DFT results

[PET-OMat-S (machine-learned potential)] Hg1 Li1 N1 [R3m, No. 160]: G_VRH = 9.25 GPa, aggregate Young's modulus Y (VRH) = 25.49 GPa, C11 = 59.76 GPa, C12 = 28.77 GPa, C13 = 16.80 GPa, C33 = 70.87 GPa
[HSE06+BSE] ScGaAl2N4 [P3m1], at 1.5 GPa: binding energy of the lowest Q = 0 exciton = 0.357 eV, lowest bright exciton energy = 3.924 eV, real part of the complex refractive index at 589 nm with excitonic effects = 2.417
[r2SCAN] In3 Mg3 Ni2 Zn1 [P-62m, No. 189]: DOS within ~0.2 eV of EF = 0.236 states/eV per atom
[HSE06] Ag3SO4F [P-43m]: mean atomic volume = 14.4 Å3/atom
[PBEsol] Al1 B4 N5 [I-4m2, No. 119] (remark: without LO-TO splitting): maximum zone-center phonon frequency (no LO-TO splitting) = 1189 cm⁻¹
[PBEsol+DMFT] Nb1 Se4 Zr1 [I-4m2, No. 119], -1.5% [001] uniaxial strain: largest long-lived d-shell local moment in the paramagnetic state = 0.162 μ_B, max. d-shell μ_inst = 1.720 μ_B, m*/m_band = 1.099
[PET-OMat-S (machine-learned potential)] Rh2O3(II)-type In2O3, (010) in-plane biaxial strain of +3%, no out-of-plane cell relaxation (remark: without LO-TO splitting): maximum zone-center phonon frequency (no LO-TO splitting) = 526 cm⁻¹; vs experiment: unstrained In2O3 (cubic bixbyite, Ia-3): highest zone-centre phonon = 628 cm⁻¹ (powder, 300 K, Raman scattering)
[HSE06+BSE] Li4OBr2 [I4/mmm]: binding energy of the lowest Q = 0 exciton = 0.510 eV, lowest bright exciton energy = 5.702 eV, real part of the complex refractive index at 589 nm with excitonic effects = 1.999